Simulation summary

| Crystal | Symmetry | System | Theory | Remark | Calculated energy band gap [eV] | lab value |
|---|---|---|---|---|---|---|
| monoclinic LuSc3N2O3 | No. 8 | - | DFT (PBEsol) | - | 1.67 | - |
| tetragonal ordered In0.8Al0.2P0.2Sb0.8 | No. 119 | - | DFT-LDA | - | 0.00 | - |
| monoclinic ordered In0.75Al0.25Sb0.75As0.25 | No. 8 | -1% axial strain in the [100] direction | B3PW91 | - | 0.91 | - |
| trigonal silver aluminium selenide | No. 156 | - | rSCAN | - | 1.42 | AgAlSe2 (I-42d): band gap = 2.55 eV |
| KCaBr3 | Cmcm | -2.25% biaxial strain in the (001) plane | DD-r2SCANH | - | 7.44 | - |
| triclinic Al4SeS3H4 | No. 1 | - | optB88-vdW | doubtful: the cell isn't fully relaxed | 2.04 | - |
| trigonal AlSeCl | No. 156 | - | SG4 | - | 3.40 | - |
| orthorhombic WRh | No. 51 | under biaxial strain of +2.4% in the (010) plane | optB88-vdW | - | 0.00 | unstrained WRh (phase not stated): band gap = 0 eV (a metal, no gap) |
| tetragonal AuAlTe2 | No. 122 | - | HSE06 hybrid DFT | - | 1.17 | - |
| rhombohedral MgB2SiO6 | No. 148 | - | DD-PBE0 | - | 9.62 | - |
| trigonal calcium nitride hydride | No. 164 | - | evGW0@PBEsol | - | 2.95 | - |
| La2SeF2Cl2 | R-3m | +2.4% uniaxial strain along [1-100] | HSE06+D3(BJ) | - | 3.65 | - |
| tetragonal NaAuZn2Sn | No. 107 | - | DFT (PBEsol) | - | 0.00 | - |
| tetragonal Ga2Al4P3Bi3 | No. 115 | - | HSE06 hybrid DFT | - | 0.56 | - |
| tetragonal Ca4BiSe2I | No. 139 | - | TPSSh | - | 1.69 | - |
| M'-type lutetium tantalate | - | - | TPSS | - | 4.19 | - |
| monoclinic LaY4Ta2O12 | No. 8 | - | HISS+SOC | doubtful: a missing or small moment may come from starting with too little spin, or none | 0.00 | - |
| CsRbTe2 | Pmc21 | +2% biaxial strain in the (001) plane | GLLB-SC | - | 2.25 | - |
| tetragonal CdScSe2 | No. 123 | - | HSE06 hybrid DFT | - | 0.00 | - |
| monoclinic Zr2GaO | No. 8 | - | HISS | - | 0.00 | - |
| orthorhombic carbon dioxide | No. 33 | - | r2SCAN meta-GGA | - | 8.27 | - |
| tetragonal ZrTa3C4 | No. 139 | - | HSE06 hybrid DFT | - | 0.00 | - |
| tetragonal SrPtAl2Si | No. 107 | - | DFT (PBEsol) | - | 0.00 | - |
| tetragonal VNb2Rh3 | No. 123 | - | DFT (PBEsol) | - | 0.00 | - |
| tetragonal Ir5Cu | No. 123 | - | HSE06 hybrid DFT | - | 0.00 | - |
| YMgLa2 | Fm-3m | - | r2SCAN meta-GGA | - | 0.00 | - |
| cubic TaCoSi | No. 216 | - | HSE06 hybrid DFT | - | 1.85 | - |
| monoclinic ordered YOI0.5Br0.5 | No. 12 | - | r2SCAN+D3(BJ) | - | 2.88 | - |
| tetragonal ordered LiIn0.5Ga0.5Se2 | No. 82 | P = 8 GPa | DFT (PBEsol) | - | 2.23 | - |
| rhombohedral FrBe2BO3F2 | No. 155 | - | M06-SX | - | 7.50 | - |
| rhombohedral Lu2RhNi3 | No. 166 | - | HSE06 hybrid DFT | - | 0.00 | - |
| monoclinic MgV2S6 | No. 12 | +3% biaxial strain in (001), no Poisson relaxation | HSE06 hybrid DFT | - | 1.45 | - |